{"formula": "olivine-type cobalt(III) phosphate", "measured": "ordered moment 3.1 μB (for Co, neutron powder diffraction)", "xc": "HISS", "remark": "not the ground state", "calculated widest gap in the density of states around E_F [eV]": 3.713, "calculated ε(lowest unoccupied) − ε(highest occupied) [eV]": 3.713, "maximum local spin moment [μ_B]": 3.240}
{"formula": "B1 strontium monoxide", "case": "tungsten dopant on a strontium site, on 1 of 16 sublattice sites", "measured": "undoped SrO (Fm-3m): band gap 5.8 eV", "xc": "DD-PBE0", "remark": "doubtful: the moment doesn't fit the electron count, so bands are partly filled on this k-mesh", "calculated widest gap in the density of states around E_F [eV]": 2.595, "calculated ε(lowest unoccupied) − ε(highest occupied) [eV]": 0.000, "cell spin magnetic moment [μ_B]": 2.492, "maximum local spin moment [μ_B]": 2.092}
{"formula": "trigonal Ba3Rh2BiO9", "sg": "P-3m1, #164", "case": "neutral oxygen-site vacancy (next to 1 Rh), 30-atom host supercell", "xc": "HISS", "calculated widest gap in the density of states around E_F [eV]": 0.245, "calculated ε(lowest unoccupied) − ε(highest occupied) [eV]": 0.245, "cell spin magnetic moment [μ_B]": 4, "maximum local spin moment [μ_B]": 0.744}
{"formula": "KBr3", "sg": "R-3m", "case": "neutral Br vacancy (4-fold site), 32-atom cell", "xc": "HSE06", "remark": "doubtful", "calculated widest gap in the density of states around E_F [eV]": 1.962}
{"formula": "trigonal Sn4PtS9Se", "sg": "P3m1, #156", "case": "neutral tin-site vacancy (site 3 of 4), 45-atom host supercell", "xc": "HISS", "calculated widest gap in the density of states around E_F [eV]": 1.209, "calculated ε(lowest unoccupied) − ε(highest occupied) [eV]": 1.209}
{"formula": "orthorhombic SiS2", "sg": "Ibam", "case": "Ru substituting for Si, 1 in 16", "xc": "r²SCAN+rVV10", "calculated widest gap in the density of states around E_F [eV]": 0.858, "calculated ε(lowest unoccupied) − ε(highest occupied) [eV]": 0.858}
{"formula": "monoclinic MgZn5S5Se", "sg": "Cm, #8", "case": "neutral zinc-site vacancy (site 1 of 5), 36-atom host supercell", "xc": "PBEsol", "calculated widest gap in the density of states around E_F [eV]": 1.972, "calculated ε(lowest unoccupied) − ε(highest occupied) [eV]": 0.000}
{"formula": "orthorhombic BaClBr", "sg": "Pnma, #62", "case": "neutral barium-site vacancy, 24-atom host supercell", "xc": "Hartree-Fock", "calculated widest gap in the density of states around E_F [eV]": 9.635, "calculated ε(lowest unoccupied) − ε(highest occupied) [eV]": 9.635}